DFT results

We ran PBEsol+SOC on ordered CeCoSn₀.₅Ge₀.₅H in P4mm and found that its N(E) within ~0.2 eV of E_F is 1.690 states/eV per atom.
We ran r²SCAN+D3(BJ) on CH₄N₂Se in Pmc2₁ and found that its average electron effective mass is 2.08 mₑ.
We ran TM on Ti3Se4 in C2/m (remark: doubtful) and found that its maximum atom-resolved spin moment is 0.381 μ_B.
When lacunar spinel GaNb₄S₈ (4 GPa) is calculated with GFN1-xTB (tight binding), the volume per atom is 16.8 Å³ per atom. In experiments on GaNb4S8 (F-43m) at ambient pressure, the volume is 19.15 Å³/atom (50 K, diffraction).
When CoMoGe in Pnma is calculated with MACE-MPA-0 (machine-learned potential), the E_form is -0.18 eV per atom.
When Al₂InZnMg in I4mm is calculated with DFT (LDA) (remark: doubtful: it includes the strain energy of another functional's geometry), the E_form is 0.02 eV per atom.
When Mg₂SrAs₂O₈ in R3̄ is calculated with mBEEF, the average electron effective mass is 0.46 mₑ.
When InCaBr₃ in R3m is calculated with hybrid DFT (HSE06), the calculated band gap is 4.50 eV.
We ran hybrid DFT (HSE06) on Sr2Fe2BiSbN in Cm (on the lattice of Sr2Fe2BiAsN) and found that its N(E) within ~0.2 eV of E_F is 0.102 states/eV per atom, its spin polarization near E_F is -0.82 % and its maximum atom-resolved spin moment is 2.864 μ_B.
When Li3NpO4 in Fmmm is calculated with PBEsol+U, the magnetization M is 0.25 μB/atom.
When RuMnGe in P6₃/mmc is calculated with DFT (LDA), the N(E) within ~0.2 eV of E_F is 0.567 states/eV per atom, the spin polarization near E_F is 2.37 %, the maximum atom-resolved spin moment is 2.448 μ_B, the magnetocrystalline anisotropy energy (positive for an easy axis) is -0.014 meV per atom, the volumetric magnetocrystalline anisotropy K_mc (positive for easy axis, negative for easy plane) is -0.172 MJ/m³ and the orbital magnetic moment of the most magnetic element is 0.019 μ_B.
We ran DFT (r2SCAN) on ZnFe₂RuC in P4/mmm (uniaxial strain ∥ [001]: +3.6%) and found that its calculated band gap is 0.00 eV.
When AsPTe3 in C2/m is calculated with optB86b-vdW, the E_form is 0.07 eV per atom.
We ran hybrid DFT (HSE06) on Mn₃Co in P4/nmm (remark: doubtful: the cell isn't fully relaxed) and found that its calculated band gap is 0.00 eV.
We ran PET-MAD-S 1.6 (machine-learned potential) on Ta₇Ti₃ in C2/m (remark: without LO-TO splitting) and found that its highest optical phonon frequency at Γ is 214 cm⁻¹.
We ran PET-OMat-S (machine-learned potential) on Ni₄W in I4/m (uniaxial strain ∥ [110]: +2.4%) and found that its strain-induced change in total energy is 3.803 meV per atom and its uniaxial tensile stress (negative in compression) is 4.437 GPa.
We ran SevenNet-l3i5 (machine-learned potential) on BiZnSrF in P4/nmm ((001)-plane biaxial strain: +1.5%, cell clamped out of plane) and found that its strain-induced change in total energy is 3.393 meV per atom and its average in-plane stress (tensile positive) is 1.453 GPa.
We ran TASK on AlCu₂BS₄ in Aem2 and found that its median photon energy hν for optical transitions is 7.124 eV.
When Sc₄SbTe₄ in C2/m (uniaxial strain ∥ [001]: +2%) is calculated with DFT (r2SCAN), the volume per atom is 28.3 Å³ per atom.
When ZrLi₂Br₆ in P3̄1m is calculated with MACE-MPA-0+D3(BJ) (machine-learned potential) (remark: without LO-TO splitting), the highest optical phonon frequency at Γ is 307 cm⁻¹.
We ran DFT (PBEsol) on GdVO4 in I41/amd (-0.75% biaxial strain in the (100) plane) and found that its volume per atom is 13.4 Å³ per atom. When unstrained GdVO4 (I41/amd) is measured, the volume is 13.63 Å³/atom (diffraction).
When AgNCO in Pm is calculated with evGW0@r²SCAN, the calculated band gap is 3.46 eV.
When TiRu4Al3 in P4/mmm is calculated with BLYP, the calculated band gap is 0.00 eV.
We ran DFT (PBEsol) on Ca₃SiO in Imma (uniaxial strain ∥ [100]: +1%) and found that its volume per atom is 20.5 Å³ per atom. Measurements on unstrained Ca3SiO (Pnma) find a volume of 20.98 Å³/atom (diffraction).
We ran PET-OMAD-S (machine-learned potential) on AgSr₈N₄ in R3̄m and found that its volume per atom is 28.4 Å³ per atom.
When CdI2-type silicon(IV) sulfide ([0001], [11̄00] shear strain component = +2.25%) is calculated with AK13, the calculated band gap is 2.33 eV.
We ran HSE06+D3(BJ) on Hf₂VTiS₈ in P3̄m1 (remark: doubtful: it includes the strain energy of another functional's geometry) and found that its E_form is -1.56 eV per atom.
We ran hybrid DFT (HSE06) on TiTaHfCo₆Si₆ in Fmm2 and found that its N(E) within ~0.4 eV of E_F is 0.311 states/eV per atom.
When C₂H₂Cl₄ in P2₁/c (1 GPa) is calculated with MN12-SX, the calculated band gap is 6.66 eV.
We ran hybrid DFT (HSE06) on ReSnF₆ in R3̄ and found that its average electron effective mass is 1.99 mₑ.
We ran vdW-DF2 on Fe7Pd in I4/mmm and found that its N(E) within ~0.2 eV of E_F is 0.864 states/eV per atom, its spin polarization near E_F is -48.89 % and its maximum atom-resolved spin moment is 2.694 μ_B.
When wolframite-type scandium orthotantalate is calculated with DFT (r2SCAN) (remark: doubtful), the average electron effective mass is 1.59 mₑ.